{"compound": "Cd7STe6", "space_group": "R-3m", "method": "LDA", "mean atomic volume [Å³ per atom]": 25.5}
{"compound": "SO2 (sulphur dioxide)", "space_group": "Aea2", "system": "under 3 GPa pressure", "method": "rev-vdW-DF2", "mean atomic volume [Å³ per atom]": 15.0, "experiment": "SO2 (Aea2) at ambient pressure: volume 18.45 Å³/atom (143 K, diffraction)"}
{"compound": "In6Zr", "space_group": "Fm-3m", "method": "PBEsol", "mean atomic volume [Å³ per atom]": 24.6}
{"compound": "Co2TaTiSi2", "space_group": "Amm2", "system": "biaxial ε_∥ = -3.6%, (010) plane", "method": "PET-OMat-S (machine-learned potential)", "mean atomic volume [Å³ per atom]": 13.2}
{"compound": "C6H4ClNO2", "space_group": "P1", "method": "r2SCAN+D3(BJ)", "mean atomic volume [Å³ per atom]": 10.8, "experiment": "volume 11.08 Å³/atom (90 K, diffraction)"}
{"compound": "Ga2Al3As5", "space_group": "Cm", "system": "-2.4% uniaxial strain along [100]", "method": "HSE03", "mean atomic volume [Å³ per atom]": 22.7}
{"compound": "NbTaN2", "space_group": "Cmc21", "method": "PET-OMAD-S (machine-learned potential)", "mean atomic volume [Å³ per atom]": 10.7}
{"compound": "TiP2O6F2", "space_group": "P-3m1", "method": "SevenNet-l3i5+D3(BJ) (machine-learned potential)", "mean atomic volume [Å³ per atom]": 13.0}
{"compound": "MgZn2BaSi2O8", "space_group": "P-3", "method": "SevenNet-l3i5 (machine-learned potential)", "mean atomic volume [Å³ per atom]": 12.1}
{"compound": "AlAg2Au2", "space_group": "I4/mmm", "method": "PBEsol", "mean atomic volume [Å³ per atom]": 16.4}
{"compound": "Pb2GeSn", "space_group": "Pmm2", "system": "at 4.5 GPa", "method": "PBEsol", "mean atomic volume [Å³ per atom]": 31.6}
{"compound": "ZnNiCoMn", "space_group": "F-43m", "method": "r2SCAN", "mean atomic volume [Å³ per atom]": 11.7}
{"compound": "GaCo2LiO4", "space_group": "I-42m", "method": "HSE06", "mean atomic volume [Å³ per atom]": 11.4}
{"compound": "Al4WTi3", "space_group": "C2/m", "method": "HSE06", "mean atomic volume [Å³ per atom]": 15.6}
{"compound": "cubic antiperovskite Ca3GeO", "space_group": "Pm-3m", "method": "HSE06", "mean atomic volume [Å³ per atom]": 21.0, "experiment": "volume 21.14 Å³/atom (diffraction)"}
{"compound": "MgZnO2", "space_group": "P4/mmm", "system": "at 5 GPa", "method": "LDA", "mean atomic volume [Å³ per atom]": 9.0}
{"compound": "SnHgNa2Se3S", "space_group": "P1", "method": "SevenNet-0 (machine-learned potential)", "mean atomic volume [Å³ per atom]": 30.9}
{"compound": "Cs2CaH2F2", "space_group": "I4/mmm", "system": "at 2 GPa", "method": "BEEF-vdW", "mean atomic volume [Å³ per atom]": 22.4}
{"compound": "Al2In4NSbAs4", "space_group": "Pm", "system": "ε_[100] = +1%, uniaxial", "method": "PBE0-1/3", "mean atomic volume [Å³ per atom]": 24.8}
{"compound": "AlTa8", "space_group": "I4/mmm", "system": "biaxial ε_∥ = +1%, (001) plane", "method": "BEEF-vdW", "mean atomic volume [Å³ per atom]": 18.2}
{"compound": "Mg2Cd5Te7", "space_group": "R3m", "method": "r2SCAN", "mean atomic volume [Å³ per atom]": 34.8}
{"compound": "Sr2SnO4 (strontium orthostannate)", "space_group": "P21/m", "method": "AM05", "mean atomic volume [Å³ per atom]": 18.0}
{"compound": "HfSi2GeO8", "space_group": "Cmm2", "method": "PBEsol", "mean atomic volume [Å³ per atom]": 9.4}
{"compound": "SnPb6S7", "space_group": "R-3m", "method": "HSE06", "mean atomic volume [Å³ per atom]": 26.3}
{"compound": "CuAlSe2 (copper aluminum diselenide)", "space_group": "P42/m", "method": "LDA", "mean atomic volume [Å³ per atom]": 23.4, "experiment": "CuAlSe2 (I-42d): volume 21.54 Å³/atom (diffraction)"}
{"compound": "SrCd2Sn2", "space_group": "I4/mmm", "method": "PBEsol", "mean atomic volume [Å³ per atom]": 27.6}
{"compound": "Pb4SSe2Te", "space_group": "P4/mmm", "system": "biaxial ε_∥ = +0.5%, (001) plane", "method": "AM05", "mean atomic volume [Å³ per atom]": 29.7}
{"compound": "IrDySi3", "space_group": "I4mm", "system": "ε_[100] = -1%, uniaxial", "method": "PBEsol", "mean atomic volume [Å³ per atom]": 16.7}
{"compound": "InGa5P3Bi3", "space_group": "P3m1", "method": "PET-OMat-S (machine-learned potential)", "mean atomic volume [Å³ per atom]": 27.8}
{"compound": "H2AsPZrO6", "space_group": "P3", "method": "HSE06+D3", "mean atomic volume [Å³ per atom]": 13.2}
{"compound": "InZnCsCl6", "space_group": "P312", "method": "r2SCAN", "mean atomic volume [Å³ per atom]": 32.0}
{"compound": "AlPd2Hf", "space_group": "P63/mmc", "method": "GAM", "mean atomic volume [Å³ per atom]": 17.3}